DFT results

We ran DFT-LDA on monoclinic HfO4Ti [Pc] and found that its length of lattice vector a is 4.891 angstrom, its b-axis lattice constant is 4.907 angstrom, its unit cell dimension c is 5.248 angstrom, its volumetric mass density is 7.712 g cm⁻³, its ⟨d_NN⟩ is 1.900 angstrom and its angle between the a and c axes of the conventional cell is 96.92 degrees. Measurements on HfO4Ti (Pbcn) find a density of 7.21 g/cm³. When MoP [P63/mmc] (+2% biaxial strain in the (0001) plane) is calculated with GGA-PBEsol, the length of lattice vector a is 3.258 angstrom, the unit cell dimension c is 6.315 angstrom, the volumetric mass density is 7.260 g cm⁻³, the ⟨d_NN⟩ is 2.456 angstrom, the shortest Mo–neighbor distance in the first coordination shell is 2.456 angstrom and the distance from Mo to its farthest first-shell neighbor is 2.456 angstrom. When unstrained MoP (hexagonal, P-6m2) is measured, the density is 7.34 g/cm³ (298 K). We ran PBE+U on hexagonal Eu4Si5Zn3 [P-6m2] and found that its length of lattice vector a is 4.223 angstrom and its unit cell dimension c is 17.89 angstrom. When trigonal AsNPbZr [P3m1] (at 4 gigapascals) is calculated with rev-vdW-DF2, the length of lattice vector a is 3.408 angstrom, the unit cell dimension c is 8.426 angstrom, the volumetric mass density is 7.590 g cm⁻³, the ⟨d_NN⟩ is 2.378 angstrom, the shortest As–neighbor distance in the first coordination shell is 2.645 angstrom and the distance from As to its farthest first-shell neighbor is 2.645 angstrom. We ran GGA-PBEsol on trigonal CdMgO3Zn [P3m1] (biaxially strained by +1% in the (0001) plane) and found that its length of lattice vector a is 3.377 angstrom, its unit cell dimension c is 16.16 angstrom, its volumetric mass density is 5.206 g cm⁻³, its ⟨d_NN⟩ is 2.016 angstrom, its shortest Mg–neighbor distance in the first coordination shell is 1.967 angstrom and its distance from Mg to its farthest first-shell neighbor is 2.026 angstrom. We ran GGA-PBE on trigonal GdLaO2S [P3m1] (under uniaxial strain of +1.5% in the [11-20] direction) and found that its length of lattice vector a is 3.971 angstrom, its unit cell dimension c is 6.788 angstrom, its volumetric mass density is 6.388 g cm⁻³, its ⟨d_NN⟩ is 2.458 angstrom, its shortest La–neighbor distance in the first coordination shell is 2.392 angstrom and its distance from La to its farthest first-shell neighbor is 2.415 angstrom. When monoclinic HgSeSnTe [Pm] (biaxially strained by -0.8% in the (100) plane) is calculated with rVV10, the length of lattice vector a is 4.373 angstrom, the b-axis lattice constant is 4.295 angstrom, the unit cell dimension c is 12.43 angstrom, the volumetric mass density is 7.481 g cm⁻³, the ⟨d_NN⟩ is 2.953 angstrom and the shortest Te–neighbor distance in the first coordination shell is 3.024 angstrom. When rhombohedral GaO4TlZn [R3m] (under uniaxial strain of -1% in the [11-20] direction) is calculated with GGA-PBE, the length of lattice vector a is 3.431 angstrom, the unit cell dimension c is 26.37 angstrom, the volumetric mass density is 7.531 g cm⁻³, the ⟨d_NN⟩ is 2.023 angstrom, the shortest Zn–neighbor distance in the first coordination shell is 2.002 angstrom and the distance from Zn to its farthest first-shell neighbor is 2.038 angstrom. We ran rev-vdW-DF2 on monoclinic S3Se3Sn8Te2 [Pm] (under uniaxial strain of -3% in the [100] direction) and found that its length of lattice vector a is 4.457 angstrom, its b-axis lattice constant is 4.247 angstrom, its unit cell dimension c is 23.30 angstrom, its volumetric mass density is 5.791 g cm⁻³, its ⟨d_NN⟩ is 2.750 angstrom and its shortest Se–neighbor distance in the first coordination shell is 2.751 angstrom. We ran GGA-PBEsol on monoclinic CdMgO6Zn4 [Cm] and found that its length of lattice vector a is 17.20 angstrom, its b-axis lattice constant is 3.283 angstrom, its unit cell dimension c is 5.283 angstrom, its volumetric mass density is 5.503 g cm⁻³, its ⟨d_NN⟩ is 1.981 angstrom and its angle between the a and c axes of the conventional cell is 90.52 degrees. When monoclinic Al2AsInSb2 [Cm] is calculated with GGA-PBEsol, the length of lattice vector a is 14.32 angstrom, the b-axis lattice constant is 4.320 angstrom, the unit cell dimension c is 6.102 angstrom, the volumetric mass density is 4.729 g cm⁻³, the ⟨d_NN⟩ is 2.567 angstrom and the angle between the a and c axes of the conventional cell is 114.9 degrees. When tetragonal HfO8Si3 [P-4m2] (at 12 gigapascals) is calculated with GGA-PBE, the length of lattice vector a is 3.567 angstrom, the unit cell dimension c is 9.089 angstrom, the volumetric mass density is 5.610 g cm⁻³ and the ⟨d_NN⟩ is 1.771 angstrom. When tetragonal Ca2FeGe2O7 [P-421m] is calculated with PBE+U, the length of lattice vector a is 8.162 angstrom and the unit cell dimension c is 5.217 angstrom. When monoclinic GeN4SnZn2 [Pc] (under uniaxial strain of +2% in the [100] direction) is calculated with GGA-PBEsol, the length of lattice vector a is 5.441 angstrom, the b-axis lattice constant is 6.551 angstrom, the unit cell dimension c is 5.606 angstrom, the volumetric mass density is 6.284 g cm⁻³, the ⟨d_NN⟩ is 1.953 angstrom and the shortest Ge–neighbor distance in the first coordination shell is 1.876 angstrom. We ran PBE+D3(BJ) on monoclinic Hf2S6V [C2/m] (biaxially strained by +1.2% in the (010) plane) and found that its length of lattice vector a is 13.06 angstrom, its b-axis lattice constant is 3.469 angstrom, its unit cell dimension c is 8.358 angstrom, its volumetric mass density is 5.462 g cm⁻³, its ⟨d_NN⟩ is 2.455 angstrom and its shortest V–neighbor distance in the first coordination shell is 2.407 angstrom. When monoclinic Cd5SSe5Zn [Cm] (under uniaxial strain of -1.2% in the [010] direction) is calculated with r²SCAN, the length of lattice vector a is 22.14 angstrom, the b-axis lattice constant is 4.193 angstrom, the unit cell dimension c is 7.413 angstrom, the volumetric mass density is 5.380 g cm⁻³, the ⟨d_NN⟩ is 2.549 angstrom and the shortest Zn–neighbor distance in the first coordination shell is 2.454 angstrom. We ran GGA-PBE on trigonal CrMo2N4V [P-3m1] (biaxially strained by -1.2% in the (0001) plane) (remark: doubtful) and found that its length of lattice vector a is 2.772 angstrom, its unit cell dimension c is 10.95 angstrom, its volumetric mass density is 7.996 g cm⁻³, its ⟨d_NN⟩ is 2.076 angstrom, its shortest N–neighbor distance in the first coordination shell is 2.036 angstrom and its distance from N to its farthest first-shell neighbor is 2.172 angstrom. We ran GGA-PBE on rhombohedral AlGaP2 [R3m] (under uniaxial strain of +3% in the [1-100] direction) and found that its length of lattice vector a is 3.974 angstrom, its unit cell dimension c is 18.97 angstrom, its volumetric mass density is 3.106 g cm⁻³, its ⟨d_NN⟩ is 2.386 angstrom, its shortest Al–neighbor distance in the first coordination shell is 2.382 angstrom and its distance from Al to its farthest first-shell neighbor is 2.413 angstrom. We ran rVV10 on trigonal GePbSe3 [P3m1] and found that its length of lattice vector a is 4.003 angstrom, its unit cell dimension c is 9.429 angstrom, its volumetric mass density is 6.558 g cm⁻³, its ⟨d_NN⟩ is 2.796 angstrom, its shortest Se–neighbor distance in the first coordination shell is 2.714 angstrom and its distance from Se to its farthest first-shell neighbor is 2.860 angstrom. We ran GGA-PBE on a 2D slab of MoReSe4 (uniaxial strain of +2.25% parallel to the shortest primitive vector) and found that its length of lattice vector a is 3.318 angstrom, its b-axis lattice constant is 5.756 angstrom, its ⟨d_NN⟩ is 2.523 angstrom, its distance between the outermost atomic planes is 3.527 angstrom, its shortest Mo–neighbor distance in the first coordination shell is 2.548 angstrom and its distance from Mo to its farthest first-shell neighbor is 2.597 angstrom. When trigonal Al3InN4 [P3m1] is calculated with GGA-PBEsol, the length of lattice vector a is 3.207 angstrom, the unit cell dimension c is 10.46 angstrom, the volumetric mass density is 4.487 g cm⁻³, the ⟨d_NN⟩ is 1.914 angstrom, the shortest Al–neighbor distance in the first coordination shell is 1.873 angstrom and the distance from Al to its farthest first-shell neighbor is 1.938 angstrom. We ran r²SCAN on trigonal Ge11Sn5 [P3m1] (at 2 gigapascals) and found that its length of lattice vector a is 4.168 angstrom, its unit cell dimension c is 27.37 angstrom, its volumetric mass density is 5.617 g cm⁻³, its ⟨d_NN⟩ is 2.502 angstrom, its shortest Sn–neighbor distance in the first coordination shell is 2.581 angstrom and its distance from Sn to its farthest first-shell neighbor is 2.808 angstrom. When rhombohedral O6RuTiV2 [R3] is calculated with r²SCAN, the length of lattice vector a is 5.011 angstrom, the unit cell dimension c is 14.14 angstrom, the volumetric mass density is 5.619 g cm⁻³ and the ⟨d_NN⟩ is 1.973 angstrom. We ran GGA-PBE on tetragonal As4Ba2Co2OTi2 [I4/mmm] (biaxially strained by +2.4% in the (001) plane) and found that its length of lattice vector a is 4.135 angstrom, its unit cell dimension c is 26.37 angstrom, its volumetric mass density is 5.921 g cm⁻³, its ⟨d_NN⟩ is 2.538 angstrom, its shortest Ti–neighbor distance in the first coordination shell is 2.068 angstrom and its distance from Ti to its farthest first-shell neighbor is 2.068 angstrom. When orthorhombic FeLi3O3 [Pnma] is calculated with PBE+U, the length of lattice vector a is 5.859 angstrom, the b-axis lattice constant is 5.840 angstrom and the unit cell dimension c is 8.391 angstrom. When tetragonal CoHf4P [P4/mcc] is calculated with GGA-PBE, the length of lattice vector a is 6.347 angstrom and the unit cell dimension c is 5.344 angstrom. When monoclinic Al2As3In2P [Pm] is calculated with DFT-LDA, the length of lattice vector a is 5.775 angstrom, the b-axis lattice constant is 4.081 angstrom, the unit cell dimension c is 8.186 angstrom, the volumetric mass density is 4.642 g cm⁻³, the ⟨d_NN⟩ is 2.449 angstrom and the angle between the a and c axes of the conventional cell is 90.11 degrees. We ran GGA-PBEsol on stannite Ag2S4SnZn (biaxially strained by +0.75% in the (110) plane) and found that its length of lattice vector a is 5.474 angstrom, its unit cell dimension c is 11.97 angstrom, its volumetric mass density is 4.891 g cm⁻³, its ⟨d_NN⟩ is 2.396 angstrom, its shortest Zn–neighbor distance in the first coordination shell is 2.343 angstrom and its distance from Zn to its farthest first-shell neighbor is 2.354 angstrom. As measured, unstrained Ag2S4SnZn (pirquitasite, I-4) has a density of 4.822 g/cm³ (calculated from X-ray cell, X-ray diffraction). As measured, unstrained Ag2S4SnZn (pirquitasite, stannite type, I-42m) has a = 5.786, c = 10.829 Å. We ran GGA-PBEsol on tetragonal KO6ScTi2 [I-42m] and found that its length of lattice vector a is 5.287 angstrom, its unit cell dimension c is 7.796 angstrom, its volumetric mass density is 4.202 g cm⁻³, its ⟨d_NN⟩ is 2.040 angstrom, its shortest O–neighbor distance in the first coordination shell is 1.949 angstrom and its distance from O to its farthest first-shell neighbor is 2.135 angstrom. When rhombohedral S2YZr [R-3m] (at 9 gigapascals) is calculated with GGA-PBE, the length of lattice vector a is 3.717 angstrom, the unit cell dimension c is 18.13 angstrom, the volumetric mass density is 5.609 g cm⁻³, the ⟨d_NN⟩ is 2.607 angstrom, the shortest Y–neighbor distance in the first coordination shell is 2.662 angstrom and the distance from Y to its farthest first-shell neighbor is 2.662 angstrom. We ran r²SCAN on karrooite (MgO5Ti2) [Cmcm] (biaxially strained by -1% in the (100) plane) and found that its length of lattice vector a is 3.769 angstrom, its b-axis lattice constant is 9.631 angstrom, its unit cell dimension c is 9.903 angstrom, its volumetric mass density is 3.696 g cm⁻³, its ⟨d_NN⟩ is 1.887 angstrom and its shortest O–neighbor distance in the first coordination shell is 1.807 angstrom. When MgO5Ti2 (Cmcm) is measured, a = 3.745, b = 9.749, c = 9.991 Å (powder XRD, on the paper's own axes). When unstrained MgO5Ti2 (Cmcm) is measured, the density is 3.58 g/cm³. When orthorhombic EuInPt [Pnma] is calculated with PBE+U, the length of lattice vector a is 7.540 angstrom, the b-axis lattice constant is 4.575 angstrom and the unit cell dimension c is 8.537 angstrom. Experiment gives it a = 7.469, b = 4.473, c = 8.435 Å (single crystal, single-crystal X-ray diffraction, on the paper's own axes).